DFT results

At the DFT (PBE) level, In₂TeS [No. 123] shows a density of states within about 0.2 eV of the Fermi level of 0.390 states/eV per atom and a mean Fermi velocity of 8.566 10⁵ m/s.

According to MACE-MPA-0 (machine-learned potential), Co3IrSi4 [R3] has a shear modulus (Hill average) of 115.4 GPa, a Young's modulus (Hill average) of 300.3 GPa, an elastic constant C11 of 397.1 GPa, an elastic constant C12 of 165.9 GPa, an elastic constant C13 of 176.8 GPa and an elastic constant C33 of 436.0 GPa.

At the HSE06@PBE level, Ba₃PbTa₂O₉ [No. 194] shows a calculated smallest direct gap of 4.335 eV.

At the DFT-LDA level, Cr₃B₄ [No. 71] shows a density of states within about 0.2 eV of the Fermi level of 0.619 states/eV per atom.

According to DFT (PBEsol), RhPtTi₂ [No. 123] has a lowest optical phonon at the zone centre (negative if imaginary) of 112.8 cm⁻¹.

At the GFN1-xTB (tight binding) level, SnGe₆Si [No. 160] (+2% (112̄0) biaxial strain) shows a density of states within about 0.2 eV of the Fermi level of 0.062 states/eV per atom, an energy relative to the unstrained cell of 7.220 meV/atom and a mean in-plane stress, positive in tension of 2.249 GPa.

At the PET-MAD-S 1.6 (machine-learned potential) level, NaAuSe [No. 194] (remark: doubtful: the cell is unstable against strain in DFT) shows a bulk modulus of 41 GPa.

At the DFT (PBEsol) level, GeSi₂O₆ [No. 21] (-0.75% strain applied along the [001] axis) shows a longest distance from Si to its first shell of neighbours of 1.620 Å and a mean transverse strain of 0.325 %.

According to DFT (PBE), Ta3VO10 [Amm2] (+1.5% shear strain between [001] and [100]) has an energy relative to the unstrained cell of -0.803 meV/atom and a shear stress of -0.264 GPa.

Measurements on NiS (P63/mmc) find a Debye temperature of 373 K (calorimetric, low-temperature heat capacity). According to PET-OMat-S (machine-learned potential), NiS [No. 225] has a longitudinal speed of sound in a polycrystal of 5.529 km/s, a transverse speed of sound in a polycrystal of 2.693 km/s and an elastic Debye temperature of 381.2 K.

At the DFT (PBE) level, Fe₂TiO₅ [No. 36] (+1.5% strain applied along the [100] axis) shows an electron effective mass of 2.15 electron masses.

At the DFT-LDA level, Sr₂BiNbO₆ [No. 123] (in the Sr₂InNbO₆ lattice) shows a calculated band gap of 0.00 eV.

According to DFT (PBEsol), In3Al2P4Sb [P1] (on the lattice of In3Al2As4Sb) has a calculated smallest direct gap of 0.328 eV.

When unstrained MgF2 (P42/mnm) is measured, the highest zone-centre phonon is 515 cm⁻¹ (polarized Raman scattering at room temperature). At the DFT (PBE) level, fluorite MgF2 [Fm-3m] (-3% uniaxial strain along [110], other dimensions held) (remark: without LO-TO splitting) shows a highest zone-center phonon of 412 cm⁻¹.

At the DFT (PBE) level, CuFeCoAu [No. 25] (+1.6% (001) biaxial strain) shows a volume of 13.5 Å³ per atom.

According to optB88-vdW, ZnSnAs₂ [No. 115] (in the ZnSnP₂ lattice) (remark: without LO-TO splitting) has a highest zone-center phonon of 279 cm⁻¹.